WFe2Al [#139] by EAM (force field) (remark: doubtful) → Debye temperature Θ_D from the average sound velocity 354.1 K
KTaO3 [#221] by PET-OMat-S (machine-learned potential) → Debye temperature Θ_D from the average sound velocity 589.9 K; vs expt.: Debye temperature 311 K (single crystal)
TiSiO4 [#216] by AM05 → Debye temperature Θ_D from the average sound velocity 456.8 K
wurtzite MgO [P63mc] by LDA → Debye temperature Θ_D from the average sound velocity 596.0 K; vs expt.: MgO (Fm-3m): Debye temperature 946 K (limit as T approaches 0 K)
InGaAl4N6 [#8] by PET-MAD-S 1.6 (machine-learned potential) → Debye temperature Θ_D from the average sound velocity 720.0 K
InAl2Sb3 [I-4m2] by LDA → Debye temperature Θ_D from the average sound velocity 254.7 K
fcc Fe by PBE (remark: not the ground state) → Debye temperature Θ_D from the average sound velocity 605.3 K; vs expt.: Fe (Im-3m): Debye temperature 470 K (compiled low-temperature limit)
CoVO4 [#65] by CHGNet 0.3.0 (machine-learned potential) → Debye temperature Θ_D from the average sound velocity 391.6 K
ordered Cs0.5Rb0.5H [#123] by PBE → Debye temperature Θ_D from the average sound velocity 162.4 K
In5GaN6 [#25] by MACE-MPA-0 (machine-learned potential) → Debye temperature Θ_D from the average sound velocity 376.8 K
WO3 [P4/nmm] by PET-MAD-S 1.6 (machine-learned potential) → Debye temperature Θ_D from the average sound velocity 483.6 K; vs expt.: WO3 (phase not stated): Debye temperature 380 K (1 to 55 K, calorimetric, heat capacity)
wurtzite CdS [P63mc] by PBE → Debye temperature Θ_D from the average sound velocity 218.8 K; vs expt.: Debye temperature 215 K (wurtzite, calorimetric, low-temperature limit)
ordered InP0.75Sb0.25 [#38] by r2SCAN → Debye temperature Θ_D from the average sound velocity 267.9 K
MgSb2O6 [#65] by MACE-MPA-0 (machine-learned potential) → Debye temperature Θ_D from the average sound velocity 559.3 K
diamond-cubic Ge by PBE → Debye temperature Θ_D from the average sound velocity 332.1 K; vs expt.: Debye temperature 374 K (diamond, 300 K)
ZnSiN2 [#156] by vdW-DF-cx → Debye temperature Θ_D from the average sound velocity 684.1 K